{"compound": "Fe7Ir", "space_group": "Im-3m", "method": "r2SCAN", "formation energy from the elements [eV/atom]": -0.10}
{"compound": "zinc-blende CdS", "space_group": "F-43m", "method": "r2SCAN+rVV10", "formation energy from the elements [eV/atom]": -0.78, "experiment": "formation enthalpy -147.6 kJ/mol (powder, 298 K, oxide melt drop solution calorimetry)"}
{"compound": "Cs2Se3", "space_group": "Cmc2_1", "method": "r2SCAN+rVV10", "formation energy from the elements [eV/atom]": -1.01}
{"compound": "CaAg", "space_group": "Cmcm", "method": "r2SCAN", "formation energy from the elements [eV/atom]": -0.31, "experiment": "formation enthalpy -56 kJ/mol (by solution calorimetry)"}